Calculated properties

Compound & Symmetry & Case & measured & Functional & Remark & Result \\
\hline
2H-NbSe2 & P63/mmc & - & volume = 21.44 Å³/atom (diffraction) & r²SCAN+rVV10 & - & average volume per atom 22.7 Å^3/atom \\
Hf1 Sn1 Te6 Zr1 & No. 156 & - & - & rVV10 & - & electronic DOS in a window of about ±0.2 eV centered on the Fermi energy 0.349 states/eV per atom; arithmetic mean of the Voigt and Reuss shear moduli 13.13 GPa; Young's modulus (Voigt–Reuss–Hill average) 34.20 GPa; C11 65.85 GPa; C12 21.86 GPa; C13 15.33 GPa \\
Ba3 F3 N1 & No. 221 & - & - & PET-MAD-S 1.6 (machine-learned potential) & - & wavenumber of the lowest-lying optical phonon at the Brillouin zone centre (negative if imaginary) -51.04 1/cm \\
Hf2 Mo1 & No. 63 & on the lattice of Ta2Mo & - & HSE06 & - & theoretical E$_{g}$ 0.00 eV \\
BaIn2P2 & R-3m & - & - & HSE06 & - & theoretical E$_{g}$ 0.62 eV \\
Cd3 Hg1 S1 Te4 Zn1 & No. 8 & - & - & r²SCAN & - & average volume per atom 31.7 Å^3/atom \\
Ca1 La2 Zn1 & No. 123 & +1.6% biaxial strain in the (100) plane, other dimensions held & - & PET-OMat-S (machine-learned potential) & - & wavenumber of the lowest-lying optical phonon at the Brillouin zone centre (negative if imaginary) 69.64 1/cm \\
Co6 Li1 P4 & No. 187 & - & - & LDA & - & electronic DOS in a window of about ±0.4 eV centered on the Fermi energy 0.548 states/eV per atom \\
N9 Sb1 & No. 148 & at 4 GPa & - & r²SCAN+D3(BJ) & - & theoretical E$_{g}$ 2.63 eV \\
As1 B3 In1 P1 Sb2 & No. 1 & - & - & PBEsol & - & average volume per atom 18.1 Å^3/atom \\
Ge1 K1 P1 & No. 160 & - & - & PBEsol & - & wavenumber of the lowest-lying optical phonon at the Brillouin zone centre (negative if imaginary) 96.64 1/cm \\
RbLiSeO4 & F-43m & on the lattice of CsLiSeO4 & - & LAK & - & theoretical E$_{g}$ (direct) 4.445 eV \\
B2 RhGa & - & - & formation enthalpy = -146.4 kJ/mol (powder, high-temperature direct synthesis calorimetry) & rSCAN & - & formation energy -0.73 eV/atom \\
Hg1 Mg1 S2 & No. 31 & - & - & PBEsol & - & compression modulus 58 GPa \\
Pd1 Pt2 Se3 Te3 & No. 146 & - & - & MS-PBEl & doubtful: it includes the strain energy of another functional's geometry & formation energy -0.36 eV/atom \\
Ge5 Si1 Sn4 & No. 160 & - & - & optB88-vdW & doubtful: it includes the strain energy of another functional's geometry & formation energy 0.07 eV/atom \\
K2 Pt1 S2 & No. 36 & at 4 GPa & - & PBEsol & - & wavenumber of the lowest-lying optical phonon at the Brillouin zone centre (negative if imaginary) 24.90 1/cm; average electronic part of the relative permittivity 5.613; directionally averaged long-wavelength refractive index 2.369 \\
Fe1 Ni2 Y3 & No. 123 & - & - & PBEsol & - & electronic DOS in a window of about ±0.2 eV centered on the Fermi energy 0.673 states/eV per atom; arithmetic mean of the Voigt and Reuss shear moduli 41.44 GPa; Young's modulus (Voigt–Reuss–Hill average) 108.7 GPa; C11 173.0 GPa; C12 50.01 GPa; C13 63.65 GPa \\
niobium monoxide & No. 166 & - & NbO (NaCl type, Pm-3m): band gap = 0 eV (a metal, no gap) & PBEsol+DMFT & - & theoretical E$_{g}$ 0.00 eV \\
As4 Ga2 Si1 Zn1 & No. 121 & +2% biaxial strain in the (100) plane, other dimensions held & - & PBEsol & - & wavenumber of the lowest-lying optical phonon at the Brillouin zone centre (negative if imaginary) 76.17 1/cm \\
Al2 O6 W1 & No. 162 & at 10 GPa & - & TASK & - & theoretical E$_{g}$ 3.41 eV \\
Al2 Ga1 In2 Sb5 & No. 160 & - & - & LDA & - & average volume per atom 30.4 Å^3/atom \\
Mo2 Nb4 Ta3 & No. 164 & - & - & MACE-MPA-0 (machine-learned potential) & - & arithmetic mean of the Voigt and Reuss shear moduli 36.98 GPa; Young's modulus (Voigt–Reuss–Hill average) 104.6 GPa; C11 257.9 GPa; C12 171.3 GPa; C13 184.8 GPa; C33 247.1 GPa \\
Ga4 La4 O4 S5 Se3 & No. 6 & - & - & r²SCAN & - & average S nearest-neighbor distance 2.240 Å; average Se nearest-neighbor distance 2.345 Å \\